Computed values

With PET-OMat-S (machine-learned potential), we obtain for hexagonal CuS (copper(II) sulfide) (space group P6₃mc, No. 186) ((0001)-plane biaxial strain: +2.4%) (remark: without LO-TO splitting) a highest optical phonon frequency at Γ of 301 cm-1. In experiments on CuS (P63/mmc), the highest zone-centre phonon is 475 cm⁻¹ (film, Raman spectroscopy). Calculations on β-arsenic telluride (uniaxially strained by -4.5% along [0001]) with r²SCAN+D3(BJ) (remark: without LO-TO splitting) yield a highest optical phonon frequency at Γ of 200 cm-1. Experiment gives unstrained As2Te3 (R-3m) a highest zone-centre phonon of 198.3 cm⁻¹ (powder, 295 K, Raman scattering). With HSE06, we obtain for tetragonal MgZn₈ (space group I4/mmm, No. 139) a formation energy from the elements of 0.01 eV/atom. With PBEsol, we obtain for hexagonal Ti₆InSn₂ (space group P6̄2m, No. 189) a softest optical mode frequency at q = 0 (negative if unstable) of 88.74 cm-1, a phonon resistivity ρ_ph perpendicular to c at T = 300 K of 203.3 uOhm cm, a phonon-limited electrical resistivity ρ_c at 300 K of 30.95 uOhm cm, an electron-phonon mass enhancement parameter λ of 0.386 and an electron mean free path (EMFP) at 300 K of 2.683 nm. With rSCAN, we obtain for cubic NiGaSn (space group F4̄3m, No. 216) a DOS within ~0.2 eV of E_F of 0.318 states/eV per atom and a ⟨v_F⟩ of 10.32 10⁵ m/s. Calculations on A-lanthanum oxide (uniaxially strained by -3% along [112̄0]) with optB88-vdW yield an E_strained − E_unstrained of 4.790 meV atom⁻¹ and a stress along the uniaxial loading direction (positive for tension) of -3.120 GPa. With HSE06, we obtain for orthorhombic Ta₂O₅ (tantalum pentoxide) (space group Cmmm, No. 65) (external pressure of 3 GPa) a calculated VBM–CBM gap of 3.60 eV. Experiment gives Ta2O5 (phase not stated) a band gap of 4.0 eV (n-type). Calculations on orthorhombic Ca₂ZnAl (space group Cmcm, No. 63) with r2SCAN yield a DOS within ~0.2 eV of E_F of 0.614 states/eV per atom.